First-principles data

At the EAM (force field) level, Ti₄Fe₃Co [Im3̄m] shows a bulk modulus B of 139 GPa. At the PBEsol level, Al₆AsP₃Sb₂ [C2] shows a bulk modulus B of 71 GPa. At the vdW-DF2 level, Li₂TaNbO₆ [R3] shows a bulk modulus B of 81 GPa. At the PBE level, Ga₄SbAs₃ [P4̄3m] shows a bulk modulus B of 55 GPa. According to PET-OMat-S (machine-learned potential), FeMoAs₂ [Pmn2₁] has a bulk modulus B of 135 GPa. According to GFN1-xTB (tight binding), Al₄AsP₃ [Cm] has a bulk modulus B of 69 GPa. At the PET-OMAD-S (machine-learned potential) level, WMoSi₄ [C2/m] shows a bulk modulus B of 208 GPa. Experiment gives MoSe2 (2H, P63/mmc) a bulk modulus of 45.7 GPa (high-pressure X-ray diffraction). According to PBE+D3(BJ), 3R-MoSe₂ has a bulk modulus B of 56 GPa. At the PET-OMat-S (machine-learned potential) level, TaNbN2 [Cmc21] shows a bulk modulus B of 332 GPa. In the lab, ScN (Fm-3m) shows a bulk modulus of 221 GPa (powder, synchrotron XRD in a diamond anvil cell to 53.9 GPa). At the PBE level, rock-salt ScN [Fm-3m] shows a bulk modulus B of 199 GPa. According to MACE-MPA-0 (machine-learned potential), Ga₄P₂AsSb [R3m] has a bulk modulus B of 65 GPa. According to PBE, Sc₄C₃N [Pm3̄m] has a bulk modulus B of 162 GPa. At the SevenNet-l3i5 (machine-learned potential) level, Ta₃HfMn₂Sb₂ [Pm] shows a bulk modulus B of 157 GPa. At the MACE-MPA-0 (machine-learned potential) level, antiperovskite Ca₃SnO shows a bulk modulus B of 61 GPa. At the PET-MAD-S 1.6 (machine-learned potential) level, Zr₂AlP [Pmn2₁] shows a bulk modulus B of 127 GPa. According to PET-OMat-S (machine-learned potential), HfTiSi₄ [Amm2] has a bulk modulus B of 128 GPa. At the PET-OMat-S+D3(BJ) (machine-learned potential) level, Te₇Se₅ [P1] shows a bulk modulus B of 31 GPa. At the MACE-MPA-0 (machine-learned potential) level, YLuO₃ [C2/m] shows a bulk modulus B of 153 GPa. According to LDA, ScInN₂ [Pmmn] has a bulk modulus B of 208 GPa. According to PET-OMAD-S+D3(BJ) (machine-learned potential), Hf₄ZrSe₁₀ [C2/m] has a bulk modulus B of 43 GPa. According to EAM (force field), MgAg₂ [Immm] (remark: doubtful: it relaxed to a cell whose proportions differ from the given one's by over 8%) has a bulk modulus B of 74 GPa. At the PBE level, TaNb₃C₄ [Pm3̄m] shows a bulk modulus B of 308 GPa. At the r²SCAN+D3(BJ) level, TeSe [C2] shows a bulk modulus B of 22 GPa. According to PET-OMat-S (machine-learned potential), Ti₄CS [I4̄m2] has a bulk modulus B of 123 GPa. At the PET-OMAD-S (machine-learned potential) level, MgZnCd₈Se₁₀ [Pm] shows a bulk modulus B of 51 GPa. According to MACE-MPA-0 (machine-learned potential), Cd₄S₂SeTe [R3m] has a bulk modulus B of 42 GPa. At the GFN1-xTB (tight binding) level, In₃GaN₄ [P4̄3m] shows a bulk modulus B of 81 GPa. According to PBEsol, Sc3TiN4 [Pm-3m] has a bulk modulus B of 234 GPa. According to PET-MAD-S 1.6 (machine-learned potential), W2MoSi5Ge [C2] has a bulk modulus B of 193 GPa. According to PET-OMat-S (machine-learned potential), K₂Bi₃Pb [R3̄m] has a bulk modulus B of 26 GPa. At the PET-MAD-S 1.6 (machine-learned potential) level, Ta₅Nb₂C₇ [C2/m] shows a bulk modulus B of 249 GPa. According to PBE, TiSn3O8 [C222] has a bulk modulus B of 151 GPa.